DFT (PBEsol) predicts that IrPt [Cmmm] has an energy of formation of 0.23 eV per atom.
DFT (PBEsol) gives cubic K₃CoF₆ [Fm3̄m] a density of states within about 0.2 eV of the Fermi level of 0.754 states/eV per atom, a spin polarisation near the Fermi level of -99.99 % and a largest spin moment on one atom of 3.107 μB.
r2SCAN+rVV10 gives WVS2Te2 [P3m1] a density of states at the Fermi level of 0.187 states/eV per atom, a spin polarisation near the Fermi level of -50.27 % and a largest spin moment on one atom of 0.831 μB.
PET-MAD-S 1.6 (machine-learned potential) gives monoclinic ordered CuIn₀.₅Ga₀.₅O₂ [P2/m] (-3% uniaxial strain along [100]) (remark: without LO-TO splitting) a top optical phonon of 691 cm⁻¹.
revPBE gives tetragonal IrPt₂CuAl₂ [P4̄m2] an energy of formation of -0.28 eV per atom.
DFT (PBE) gives CdHg4Te5 [I-4m2] (+0.75% biaxial strain in the (100) plane) a volume of 37.1 Å³ per atom.
AM05 gives B1 VC a volume of 8.7 Å³ per atom. In the lab, VC (Fm-3m) shows a volume of 9.14 Å³/atom (diffraction).
r2SCAN meta-GGA predicts that tetragonal Co₃Pt₂Si₁₀ [I4/mmm] (on the lattice of Co3Ni2Si10) has a density of states within about 0.4 eV of the Fermi level of 0.186 states/eV per atom.